DFT results

Q: What does HSE give for Ca11Fe2N10 [Cm]?
A: The computed energy band gap is 1.60 eV.

Task: estimate the DD-RSH-CAM with spin-orbit coupling result for BeZn2HgSe4 [I-4, tetragonal].
Answer: computed energy band gap 2.35 eV

Q: What does GGA-PBEsol give for tetragonal SnP?
A: The computed energy band gap is 0.00 eV.

Task: estimate the HSE06+D3 result for Bi2ZnK4 [R-3m, rhombohedral].
Answer: computed energy band gap 1.09 eV

Q: What does HSE give for RbB2PO6 [I-42d, tetragonal]?
A: The computed energy band gap is 7.95 eV.

Q: What does vdW-DF3-opt2 give for GaSiAsSe [P-6m2]?
A: The computed energy band gap is 0.42 eV.

Q: What does DD-r2SCANH with spin-orbit coupling give for Sn2NaKCl6 [R3, rhombohedral]?
A: The computed energy band gap is 5.14 eV.

Q: What does HSE give for AlLa3CO4 [P4/nmm, tetragonal]?
A: The computed energy band gap is 0.64 eV.

Q: What does HSE give for BePO2N [Cm, monoclinic]?
A: The computed energy band gap is 7.25 eV.

Task: estimate the DD-r2SCANH with spin-orbit coupling result for Be2ZnHgTe4 [Pc, monoclinic].
Answer: computed energy band gap 1.94 eV

Experimentally, CdP2 (P43212) has a band gap of 2.02 eV (single crystal, 293 K).
Q: What does evGW0 give for CdP2 [Pna21]?
A: The computed energy band gap is 2.24 eV.

Task: estimate the r2SCAN+rVV10 result for Sr3Bi2Br2 [P4/nmm].
Answer: computed energy band gap 0.00 eV

Task: estimate the r²SCAN result for Ag3YS2Cl2 [R-3m, rhombohedral].
Answer: computed energy band gap 2.11 eV

Task: estimate the HSE result for Rh2ScTmTe2 [P21/m, monoclinic] (remark: 4f levels left out).
Answer: computed energy band gap 0.00 eV

Task: estimate the HSE result for ReAsSe [Pmn21, orthorhombic] (remark: without spin-orbit coupling).
Answer: computed energy band gap 0.00 eV

Experimentally, GeO2 (rutile, P42/mnm) has a band gap of 4.68 eV.
Task: estimate the HSE result for GeO2 [P2/m, monoclinic].
Answer: computed energy band gap 3.96 eV